First-principles data

We ran SevenNet-0 (machine-learned potential) on LiAsO3 in R-3c (+1.5% biaxial strain in the (0001) plane) and found that its energy relative to the unstrained cell is 2.381 meV/atom and its mean in-plane stress, positive in tension is 2.066 GPa.
We ran PBEsol on cubic Ca2ZrSnO6 in Fm-3m and found that its volume is 13.4 Å³ per atom.
When trigonal Hg3S2Se in P3m1 is calculated with Stillinger-Weber (force field), the volume is 26.1 Å³ per atom.
When orthorhombic Nb4CN3 in Amm2 (Amm2 ordering) is calculated with PBEsol, the density of states within about 0.4 eV of the Fermi level is 0.340 states/eV per atom.
We ran r2SCAN on orthorhombic WMoO6 in Cmm2 (ε_[001] = +3%, uniaxial) and found that its energy relative to the unstrained cell is 2.943 meV/atom and its uniaxial stress, positive in tension is 2.300 GPa.
We ran PBEsol on cubic LiPt2 in Fd-3m and found that its volume is 16.5 Å³ per atom. In experiments on it, the volume is 18.29 Å³/atom (diffraction).
When rhombohedral NaNbO3 in R3c (ε_[0001] = -0.75%, uniaxial) is calculated with vdW-DF2, the theoretical smallest direct gap is 2.710 eV. Measurements on unstrained NaNbO3 (Pbcm) find a smallest direct gap of 4.45 eV (295 K, spectroscopic ellipsometry).
When hexagonal Ga2TeSe in P6_3mc (biaxially strained by +3% in the (0001) plane, cell otherwise fixed) is calculated with LDA, the energy relative to the unstrained cell is 14.25 meV/atom and the mean in-plane stress, positive in tension is 2.811 GPa.
When MgScGaO4 in R3m (+1% uniaxial strain along [0001]) is calculated with MACE-MPA-0+D3(BJ) (machine-learned potential), the volume is 11.4 Å³ per atom.
When CuInW2O8 in P2 is calculated with PBEsol (remark: doubtful), the mean electron effective mass is 1.99 electron masses.
When orthorhombic As2O3 in Pccn is calculated with SCAN, the theoretical band gap is 3.23 eV. In experiments on As2O3 (phase not stated), the band gap is 4.0 eV.
We ran r2SCAN on orthorhombic Ti2N2O in Cmc2_1 and found that its elastic Debye temperature is 436.1 K.
When ilmenite-type ZnSnO3 (biaxially strained by +1% in the (10-10) plane, cell otherwise fixed) is calculated with rigid-ion Morse (force field), the energy relative to the unstrained cell is 2.275 meV/atom and the mean in-plane stress, positive in tension is 3.148 GPa.
We ran rSCAN on orthorhombic HfSi2O6 in C222 (ε_[010] = +2%, uniaxial) and found that its mean electron effective mass is 0.58 electron masses.
We ran PBEsol on orthorhombic Cu3CTe in Pmmm and found that its density of states within about 0.2 eV of the Fermi level is 0.683 states/eV per atom.
We ran PBE+U on Li3Cr3NiO8 in R-3m and found that its formation energy is -2.10 eV per atom.
We ran PBEsol on tetragonal Fe3Co in P4/mmm and found that its net magnetic moment is 2.26 μB per atom. In experiments on Fe3Co (phase not stated), the saturation moment per atom is 2.5 μB (approximate peak value of Fe-Co alloys near this composition).
When tetragonal K2ClBr in P4/mmm is calculated with PBE, the formation energy is -1.83 eV per atom.
We ran PET-MAD-S 1.6 (machine-learned potential) on AuB3As3 in Pm and found that its formation energy is 0.37 eV per atom.
We ran GFN1-xTB (tight binding) on rhombohedral Al7P2As5 in R3m and found that its bulk modulus is 68 GPa.
When orthorhombic TiSiSe2 in Pmm2 is calculated with rev-vdW-DF2 (remark: doubtful), the mean Fermi velocity is 3.469 10⁵ m/s.
When Sn2SSe3 in P3m1 (-1% biaxial strain in the (0001) plane) is calculated with HSE06@PBE, the theoretical band gap is 1.12 eV.
We ran PBE on trigonal Al2AsBi in P3m1 and found that its formation energy is -0.12 eV per atom.
When tetragonal Ni6GeSi in P4/mmm ((001) in-plane biaxial strain of +1%) is calculated with PET-OMAD-S (machine-learned potential), the volume is 10.7 Å³ per atom.
When SrSc2TiO6 in R32 is calculated with rigid-ion Morse (force field), the volume is 12.8 Å³ per atom.
When tetragonal TiH2 is calculated with PBEsol (remark: doubtful), the mean Fermi velocity is 2.403 10⁵ m/s.
We ran r2SCAN on tetragonal PbCdSe2 in P4/mmm (P = 1.5 GPa) and found that its lattice constant a is 4.173 Å, its lattice constant c is 5.895 Å, its density is 7.724 g/cm³, its mean distance to the nearest neighbour is 2.948 Å and its mean distance from the Se site to its 6 nearest neighbours is 2.950 Å.
We ran PBE+D3(BJ) on orthorhombic W2S3Se in Pmm2 and found that its lattice constant a is 3.185 Å, its lattice constant b is 12.34 Å, its lattice constant c is 5.512 Å, its density is 8.322 g/cm³, its mean distance to the nearest neighbour is 2.427 Å and its shortest distance from Se to its first shell of neighbours is 2.523 Å.
When tetragonal NbAs in I4_1md is calculated with PBE, the shear modulus (Hill average) is 77.59 GPa, the Young's modulus (Hill average) is 200.2 GPa, the elastic constant C11 is 262.4 GPa, the elastic constant C12 is 131.4 GPa, the elastic constant C13 is 113.5 GPa and the elastic constant C33 is 206.9 GPa.
When orthorhombic Nb3VCN3 in Pmm2 (ε_[010] = +2%, uniaxial) is calculated with PET-OMAD-S (machine-learned potential), the volume is 10.3 Å³ per atom.
We ran LDA+U on an isolated sheet of MnBi2Te4 and found that its net magnetic moment is 0.71 μB per atom.
We ran PBEsol on cubic AlSb ((111) in-plane biaxial strain of +3%) (remark: without LO-TO splitting) and found that its highest zone-center phonon frequency is 304 cm⁻¹. In the lab, unstrained AlSb (F-43m) shows a highest zone-centre phonon of 319 cm⁻¹ (infrared reststrahlen reflectivity).